{"formula": "Ca₂ZrPt₃Ge₄", "sg": "P-4m2", "case": "substitutional As on the Ge site (site 2 of 3), doped with 25% arsenic", "xc": "TPSS", "DOS near E_F (about ±0.4 eV) [states/eV per atom]": 0.430}
{"formula": "Ag₂Cu₃", "sg": "P4/nmm", "xc": "PET-OMAD-S (machine-learned potential)", "C44 [GPa]": 71.88, "Poisson's ratio ν_H in the Hill approximation": 0.372, "polycrystalline longitudinal elastic wave velocity v_l [km s⁻¹]": 4.290, "transverse wave speed c_T in a polycrystalline solid [km s⁻¹]": 1.939, "θ_D from elastic constants [K]": 273.6}
{"formula": "Sr₂CdTeO₆ (010)", "sg": "C2/m", "case": "film thickness 11.5 Å", "experiment": "bulk Sr2CdTeO6 (P21/c): band gap 3.8 eV (powder, diffuse reflectance)", "xc": "r2SCAN+D4", "calculated band-gap energy [eV]": 1.9}
{"formula": "Fe5B2Si", "sg": "I4/mcm", "case": "Be substituting for Si, 1 in 4", "xc": "r2SCAN+rVV10", "DOS near E_F (about ±0.4 eV) [states/eV per atom]": 0.489, "spin polarization P close to the Fermi level [%]": -34.35, "M_tot per cell [μ_B]": 45.45, "largest local spin magnetic moment μ_spin [μ_B]": 2.588}
{"formula": "Ti₅C₂N₃", "sg": "Immm", "xc": "DFT (LDA)", "remark": "doubtful: it includes the strain energy of another functional's geometry", "formation energy from the elements [eV/atom]": -1.7}
{"formula": "FeCoNi4", "sg": "Pm", "xc": "DFT-PBEsol", "DOS near E_F (about ±0.4 eV) [states/eV per atom]": 1.022, "spin polarization P close to the Fermi level [%]": -57.69, "largest local spin magnetic moment μ_spin [μ_B]": 2.715}
{"formula": "Ru4Co4NiRh3", "sg": "Fmm2", "xc": "DFT-PBEsol", "DOS near E_F (about ±0.4 eV) [states/eV per atom]": 1.329, "spin polarization P close to the Fermi level [%]": -14.03, "largest local spin magnetic moment μ_spin [μ_B]": 1.453, "excess enthalpy over a mechanical mixture of Pmm2 RuCoNi and Pmm2 RuCoRh [meV/atom]": 4.377}
{"formula": "Ti₆CoCu₅ (010)", "sg": "Cmm2", "case": "film thickness 19.4 Å", "xc": "DFT-PBEsol", "work function [eV]": 4.3}
{"formula": "WSeO6", "sg": "R-3", "xc": "SevenNet-l3i5 (machine-learned potential)", "excess enthalpy over a mechanical mixture of R-3c WO₃ and R-3c SeO₃ [meV/atom]": 6.285}
{"formula": "Co₂PtSi₂ (100)", "sg": "P4/mbm", "case": "film thickness 6.6 Å", "xc": "MACE-MPA-0 (machine-learned potential)", "γ_surf [J/m²]": 1.7}
{"formula": "Ta2Ni3", "sg": "P4/nmm", "case": "(110) surface, 6.6 Å film", "xc": "hybrid DFT (HSE06)", "calculated band-gap energy [eV]": 0.0}
{"formula": "CoZnSn", "sg": "Ama2", "xc": "DFT-PBEsol", "remark": "without LO-TO splitting", "maximum zone-center phonon frequency (no LO-TO splitting) [1/cm]": 295}
{"formula": "YIrZn", "sg": "P31m", "case": "neutral Y self-interstitial, 27 atoms per supercell, pure elements as reference", "xc": "DFT (LDA)", "remark": "doubtful: it includes the strain energy of another functional's geometry", "formation energy [eV]": 1.1}
{"formula": "CsLiCu2Br4", "sg": "I222", "xc": "MACE-MPA-0+D3(BJ) (machine-learned potential)", "incompressibility [GPa]": 12}
{"formula": "WMo₂S₆", "case": "2D slab", "xc": "DFT (r2SCAN)", "calculated largest energy gap near the Fermi level [eV]": 1.636, "calculated electronic gap between occupied and empty levels [eV]": 1.636}
{"formula": "tin sesquiselenide (0001)", "sg": "R-3c", "case": "film thickness 9.7 Å", "xc": "DFT (r2SCAN)", "γ_surf [J/m²]": 0.1}
{"formula": "Na₂Li₂ZrO₄", "sg": "C2/m", "case": "neutral Li self-interstitial, simulation box of 27 atoms", "xc": "DFT-PBEsol", "remark": "doubtful: two programs disagree under PBEsol", "M_tot per cell [μ_B]": 0.926}
{"formula": "CrMnRuAs", "sg": "F-43m", "xc": "PET-OMat-S (machine-learned potential)", "wavenumber of the lowest-lying optical phonon at the Brillouin zone centre (negative if imaginary) [1/cm]": 189.1}
{"formula": "CaMg₂AsSb", "sg": "P3m1", "case": "neutral Mg vacancy (7-fold site), 45 atoms per supercell, pure elements as reference", "xc": "TM", "remark": "doubtful: it includes the strain energy of another functional's geometry", "formation energy [eV]": 2.5}
{"formula": "FeCoSn2", "sg": "P4/mmm", "xc": "WC", "DOS near E_F (about ±0.4 eV) [states/eV per atom]": 0.801, "spin polarization P close to the Fermi level [%]": -6.40, "largest local spin magnetic moment μ_spin [μ_B]": 1.117, "spin-orbit-induced magnetic anisotropy energy (positive for an easy axis) [meV/atom]": 0.020, "magnetocrystalline anisotropy energy per unit volume (positive values favor an easy axis) [MJ/m³]": 0.220, "m_L (most magnetic element) [μ_B]": 0.052}
{"formula": "ordered IrI₂.₅Br₀.₅", "sg": "Cm", "xc": "rev-vdW-DF2", "effective mass of electrons [m_0]": 0.87}
{"formula": "Sc₃Ni₄Ge₂Si₂", "sg": "Immm", "case": "substitutional Cu on the Ni site, doped with 25% copper", "xc": "DFT-PBEsol", "DOS near E_F (about ±0.4 eV) [states/eV per atom]": 0.493}
{"formula": "Hf2TiSe4Te2", "case": "neutral Hf vacancy (next to 3 Se and 3 Te) in a sheet, 27-atom cell", "xc": "DFT (LDA)", "DOS near E_F (about ±0.4 eV) [states/eV per atom]": 0.256}
{"formula": "palmierite-type barium orthovanadate", "case": "substitutional Ru on the vanadium site, 1 in every 8 substituted", "xc": "vdW-DF-cx", "remark": "doubtful: it includes the strain energy of another functional's geometry", "substitution energy [eV]": 7.6}
{"formula": "Ti₃Cu₄Ge₂", "sg": "P31m", "case": "neutral Ge-on-Cu antisite defect (12-fold site), 27 atoms per supercell, pure elements as reference", "xc": "r2SCAN+rVV10", "formation energy [eV]": 0.3}
{"formula": "VMo₂ (001)", "sg": "I4/mmm", "case": "film thickness 9.2 Å", "xc": "MVS", "work function [eV]": 4.0}
{"formula": "wurtzite CdSe", "sg": "P63mc", "case": "Ti substituting for Cd, 12.5% Ti", "xc": "DFT (r2SCAN)", "lattice constant a [Å]": 4.332, "c [Å]": 7.058, "average nearest-neighbor distance at the 4-coordinate dopant site [Å]": 2.595, "atomic volume change ΔΩ/Ω_0 [%]": -0.666}
{"formula": "AgCu₃Al₆", "sg": "P3m1", "case": "substitutional Zn on the Cu site (site 1 of 3), 1 in every 12 substituted", "xc": "r2SCAN+SOC", "substitution energy [eV]": 1.1}
{"formula": "TiMnO₄ (001)", "sg": "P2/c", "case": "film thickness 4.9 Å", "xc": "DFT (LDA)", "remark": "not the ground state", "valence band maximum below the vacuum level [eV]": 6.6}
{"formula": "Sr₂MnO₃F", "sg": "P4/nmm", "xc": "DFT-PBEsol", "remark": "not the ground state", "DOS near E_F (about ±0.4 eV) [states/eV per atom]": 0.163, "spin polarization P close to the Fermi level [%]": 91.33, "largest local spin magnetic moment μ_spin [μ_B]": 3.217}
{"formula": "LiScPdGe", "sg": "F-43m", "xc": "hybrid DFT (HSE06)", "calculated min. direct gap [eV]": 1.319}
{"formula": "FeCoGa", "sg": "I4mm", "case": "neutral Fe-on-Co antisite, 27-atom cell, from the pure elements", "xc": "PET-OMat-S (machine-learned potential)", "formation energy [eV]": 0.1}